Calculated properties

The (010) surface plane of HgCd2Se2S (No. 44) (atoms: as cut) was studied in r²SCAN+rVV10, where its semilocal ionisation energy equals 5.39 eV and its semilocal electron affinity equals 4.84 eV. LiMgAlSe3 (No. 4) was studied in r²SCAN, where its density equals 3.36 g/cm³, its energy above competing phases equals 3 meV/atom and its cohesive energy equals 3.75 eV/atom. Within DD-RSH-CAM with spin-orbit coupling, Sr5Mo2N7 (No. 2) is found to have a computed band gap of 2.7 eV. Within r²SCAN+rVV10, the (001) surface plane of Y3Pt4Ga7 (No. 12) is found to have a work function of 4.2 eV. Within HSE, SrCrF4 (No. 140) (remark: the magnetic order is undecided) is found to have a largest atomic moment of 3.08 μB, a magnetisation of 0.52 T and a lead of parallel spins over the best other order of 0.0 meV per magnetic atom. Within the study of a defect (r²SCAN, against HSE06's band edges), Li in an interstitial position (Li_i) in BiTa7O19 (No. 188) is found to have a defect's formation energy in mid-gap, under the growth that favours it of 0.05 eV and an interstitial's formation energy in mid-gap, from its element of -2.61 eV. Within r²SCAN, MgFe47Ge16 (No. 139) is found to have a growth of the moments for 1% more volume of 0.60 %. AgIn2AsTe2 (No. 119) was studied in HSE, where its computed least direct gap equals 0.49 eV, its computed band gap with spin-orbit coupling equals 0.30 eV, its density equals 5.75 g/cm³ and its energy above competing phases equals 13 meV/atom. Within r²SCAN, ScNiGa5 (P4/mmm) is found to have a shear modulus of 49 GPa and a Young's modulus of 126 GPa. TiAl35As18P18 (Pm) was studied in r²SCANh (remark: the magnetic order is undecided), where its largest atomic moment equals 0.79 μB and its magnetisation equals 0.01 T. Within HSE, K2Cd3SnP4 (No. 8) is found to have a computed least direct gap of 0.17 eV, a computed band gap with spin-orbit coupling of 0.17 eV, a density of 4.17 g/cm³ and an energy above competing phases of -6 meV/atom. Within r²SCAN, FeNi5Al2 (No. 55) is found to have a magnetic moment of 0.5 μB per atom. KBa2Nb3O9 (No. 164) was studied in r²SCAN, where its magnetic moment equals 0.0 μB per atom. Within r²SCANh, CdZnTe2 (No. 122) is found to have a computed least direct gap of 1.94 eV, a density of 5.68 g/cm³ and an energy above competing phases of 5 meV/atom. Rb2KFeF6 (No. 225) was studied in r²SCAN+U (remark: the magnetic order is undecided), where its magnetic moment equals 0.5 μB per atom. Within r²SCAN, the (31-1) surface plane of Ti2NiSi2 (No. 12) (without spin polarization) is found to have a work function of 4.4 eV. The (115) surface plane of Ni15PdAl4 (No. 123) (slab: large) was studied in learned potential, on a structure that it relaxed and DFT didn't, where its adsorption energy of H2O by a learned potential, on a structure that it relaxed and DFT didn't equals -0.42 eV, its adsorption energy of NH3 by a learned potential, on a structure that it relaxed and DFT didn't equals -0.89 eV and its adsorption energy of H2O less that of NH3 by a learned potential, on a structure that it relaxed and DFT didn't equals 0.47 eV. Within r²SCAN+U ΔSCF, scaled to measurement, Li2BaSrH6 (No. 225) is found to have an estimated energy of Ce³⁺'s lowest 4f-5d absorption of 3.06 eV. Within the study of adsorption in HSE06+D4 (starting from r²SCAN's structures), the (112) surface plane of CuAu-I ordered InGaAs2 is found to have an adsorption energy of O by HSE06+D4 of 1.01 eV, an adsorption energy of S by HSE06+D4 of -0.08 eV and an adsorption energy of O less that of S by HSE06+D4 of 1.091 eV. Within the study of doping limits (r²SCAN, against HSE06's band edges), chalcopyrite BeSnP2 is found to have a p-type doping limit above the valence-band top of -0.08 eV and a n-type doping limit below the conduction-band bottom of -0.02 eV. As4S4 (No. 15) was studied in r²SCAN, where its bulk modulus equals 7 GPa. In experiments on As4S4 (C2/c), the bulk modulus is 10.9 GPa (single crystal, high-pressure single-crystal X-ray diffraction). Within r²SCANh, LaY7V8O32 (No. 82) is found to have a density of 4.88 g/cm³ and an energy above competing phases of 29 meV/atom. Lu24Cu23SbO72 (No. 2) was studied in r²SCAN+U, where its volume equals 11 Å³ per atom. Within r²SCAN+rVV10, the (001) surface plane of HgCdSe2 (No. 115) is found to have a surface energy of 0.2 J/m².